First-principles data

| compound | space group | case | method | remark | calculated band gap [eV] | lab value |
|---|---|---|---|---|---|---|
| ordered Cd0.5Zn0.5Se0.5Te0.5 | Pmm2 | - | DFT-PBE | - | 0.73 | - |
| PtSi4Ti2Zr | Pm | +3% axial strain along [010] at fixed cross-section | DFT-PBE | - | 0.00 | - |
| ordered Sc0.5Ga0.5N | R-3m | - | GW (G0W0@PBE) | - | 2.60 | - |
| HIn2N | R3m | in the unit cell of Li2HN | DFT-r2SCAN | - | 0.00 | - |
| Co8NbTa2Ti | R3m | +1.6% axial strain in the [0001] direction | RPBE | - | 0.00 | - |
| Bi2La | Cmce | - | PBE+D3(BJ) | - | 0.00 | - |
| SeSn3Te2 | P-3m1 | -0.75% (0001) biaxial strain | DFT-r2SCAN | - | 0.00 | - |
| NaNbS2 | P6_3/mmc | -0.75% (0001) biaxial strain | HSE06@PBE | - | 1.03 | - |
| Cd2SnGeO6 | R3 | +1% biaxial strain in the (0001) plane | HSE06@PBE | - | 1.97 | - |
| AsSbSTe2 | R3m | at 2 GPa | HSE06@PBE | doubtful: the step to a band edge, which was taken from another method's bands, may not hold here | 0.24 | - |
| In4AlGa3P6As2 | Pm | - | HSE06@PBE | - | 0.83 | - |
| O6Si2Zr | C222 | - | HSE06@PBE | - | 6.73 | - |
| Zn4TeO7 | F-43m | - | AM05 | - | 0.00 | - |
| Ga3PSb2 | P3m1 | - | DFT-HSE06 | - | 0.00 | - |
| ordered W0.5Mo0.5S1.5Se0.5 | P3m1 | +1% (0001) biaxial strain | HSE06@PBE | - | 1.19 | - |
| Li4N2Sr | I4_1/amd | -1.5% (001) biaxial strain | revPBE | - | 1.08 | - |
| BiScSeTe2 | R3m | - | GW (G0W0@PBE) | - | 0.90 | - |
| ordered Ba0.5Sr0.5HfO3 | P4/mmm | [001]–[110] shear strain: +6.75% | DFT (LDA) | - | 3.12 | - |
| ordered ZnS0.5Se0.5 | P3m1 | -1.2% (0001) biaxial strain | mBJ | doubtful: the pseudopotential, basis or grid may have caused an error | 2.97 | - |
| rock-salt HLi | - | -3% (111) biaxial strain, out-of-plane dimension fixed | HSE06@PBE | - | 3.93 | - |
| SnSiO4 | Cmmm | +1.5% shear strain between [010] and [100] | DFT-PBE | - | 2.17 | - |
| MnNiRhSn | F-43m | +3% (111) biaxial strain | rSCAN | - | 0.00 | - |
| AuIInN | R3m | - | DFT (LDA) | - | 0.00 | - |
| Ca2Si | Fm-3m | - | GW (G0W0@PBE) | - | 1.15 | Ca2Si (Pnma): band gap 0.9 eV (298 K, from conductivity slope or optical absorption edge, not stated which) |
| ordered GaAs0.8Sb0.2 | Cm | +3% axial strain in the [010] direction | PW91 | doubtful: the gap is so narrow that the bands may be crossed or inverted | 0.12 | - |
| Pd4Y3 | R-3 | +4.5% axial strain in the [0001] direction | DFT-r2SCAN | - | 0.00 | - |
| CPtSiSn | R3m | at p = 16 GPa | DFT (LDA) | doubtful: so small a gap may close between the k-points | 0.04 | - |
| SeSr | Fm-3m | [001]–[110] shear strain: +1.2% | HSE06@PBE | - | 2.98 | unstrained SeSr (Fm-3m): band gap 3.81 eV (single crystal, optical spectra) |
| SbGa2P3 | Imm2 | at 8 GPa | DFT-PBEsol | - | 0.00 | - |
| chalcopyrite MgN2Si | - | - | DFT-PBEsol | - | 3.36 | MgN2Si (wurtzite-type superstructure, orthorhombic, Pna21): band gap 5.6 eV (powder, X-ray absorption and emission spectroscopy) |
| AuSbPI | Pmc21 | at 2 GPa | PBE+D3(BJ) | - | 0.00 | - |
| ordered In0.5Al0.5N | R3m | +0.8% axial strain in the [0001] direction | DFT-PBE | - | 0.44 | In0.5Al0.5N (alloy, wurtzite, P63mc): optical gap 2.56 eV (film, sputtered on sapphire, degenerate n-type 10^20-10^21 cm-3, Burstein-Moss shifted) |